Task: estimate the PET-OMat-S (machine-learned potential) result for TiNbRu2 (space group P4/mmm) (uniaxial strain ε = -1.5% along [110]).
Answer: volume 15.3 Å³/atom

Task: estimate the SevenNet-0 (machine-learned potential) result for ordered NiGe0.125Si0.875 (space group Pm).
Answer: volume 12.4 Å³/atom

Q: What does PET-OMAD-S (machine-learned potential) give for CoNi2Si6 (space group I4/mmm)?
A: The volume is 12.8 Å³/atom.

Task: estimate the GGA-PBE result for CaAgAs (space group P-62m).
Answer: volume 21.8 Å³/atom
In experiments on it, the volume is 21.32 Å³/atom (diffraction).

Task: estimate the GGA-PBEsol result for W2MoS9 (space group Cmmm).
Answer: volume 27.3 Å³/atom

Q: What does GGA-PBEsol give for Fe3Sn (space group Fm-3m)?
A: The volume is 12.9 Å³/atom.
In experiments on Fe3Sn (P63/mmc), the volume is 13.98 Å³/atom (diffraction).

Q: What does r2SCAN+rVV10 give for nickel phosphorus triselenide (space group R3) ((0001)-plane biaxial strain: +0.75%)?
A: The volume is 21.6 Å³/atom.

Task: estimate the GFN1-xTB (tight binding) result for WMoS3Se (space group P3m1) ((0001)-plane biaxial strain: -3%) (remark: doubtful: it relaxed to a cell whose proportions differ from the given one's by over 8%).
Answer: volume 16.8 Å³/atom

Q: What does SevenNet-l3i5 (machine-learned potential) give for Ge3As4 (space group P31c)?
A: The volume is 25.3 Å³/atom.

Task: estimate the GGA-PBEsol result for LiAuSn2 (space group P-3m1) (uniaxial strain ε = -1% along [0001]).
Answer: volume 21.8 Å³/atom

Q: What does PET-OMat-S (machine-learned potential) give for rock-salt lead selenide ((001)-plane biaxial strain: -1.6%)?
A: The volume is 29.2 Å³/atom.
In experiments on unstrained PbSe (Fm-3m), the volume is 28.67 Å³/atom (298 K, diffraction).

Task: estimate the r²SCAN result for Li6O2ClBr (space group P4/mmm) ((001)-plane biaxial strain: +2%).
Answer: volume 12.2 Å³/atom